First-principles data

As measured, Nb3Sb (Pm-3n) at ambient pressure has a highest zone-centre phonon of 264.6 cm⁻¹ (single crystal, 33 K, Raman scattering). DFT (r2SCAN) predicts that Cr3Si-type Nb3Sb (at 4 GPa) (remark: without LO-TO splitting) has a highest optical phonon frequency at Γ of 254 1/cm.
DFT-LDA gives Sc3CuAl3Ge2 in P-62m an atomic volume of 16.3 Å3/atom.
DFT (PBEsol) gives Ag3CuCl4 in I-42m (remark: without LO-TO splitting) a highest optical phonon frequency at Γ of 242 1/cm.
MACE-MPA-0 (machine-learned potential) gives LuScAs2O8 in I-4 an isotropic shear modulus μ (Hill approximation) of 61.52 GPa, an E_VRH of 162.8 GPa, a highest Γ-point phonon frequency of the simulation cell of 763.1 1/cm, an energy relative to the composition-weighted average of LuAsO4 and ScAsO4 in their I41/a forms of 3.815 meV atom⁻¹, a Hill-averaged Poisson ratio of 0.323 and an aggregate compressional wave velocity V_P of 6.171 km/s.
hybrid DFT (HSE06) predicts that Hf2Rh6C in Fm-3m has a calculated energy band gap of 0.00 eV.
MACE-MPA-0 (machine-learned potential) gives SnReS4 in R3m (remark: doubtful: it includes the strain energy of another functional's geometry) an E_form of -0.14 eV/atom.
DFT (r2SCAN) predicts that Sr2RuGa in R3m ((0001) biaxial strain, ε_∥ = +1.5%, ε_⊥ = 0) has an avg. NN distance r_NN of 2.881 Å, a distance from ruthenium to the closest atom in its first coordination shell of 2.504 Å and a longest Ru bond length in the first coordination shell of 2.504 Å.
HSE12s predicts that K2NaLiSSe in Pmm2 ((100) biaxial strain, ε_∥ = +1%, ε_⊥ = 0) has a calculated energy band gap of 3.43 eV.
LAK predicts that BaAlGaTe4 in P-42m (remark: doubtful: it includes the strain energy of another functional's geometry) has an E_form of -0.94 eV/atom.
In the lab, TaO (Fm-3m) at ambient pressure shows a volume of 10.50 Å³/atom (diffraction). hybrid DFT (HSE06) gives tantalum monoxide in R-3m (at 16 GPa) an atomic volume of 10.3 Å3/atom.
DFT (r2SCAN) gives Ga2AlN2P in P3m1 a N(E) within ~0.2 eV of E_F of 0.059 states/eV per atom.
CAM-B3LYP+SOC gives In2Al2P3As in R3m a calculated energy band gap of 4.11 eV.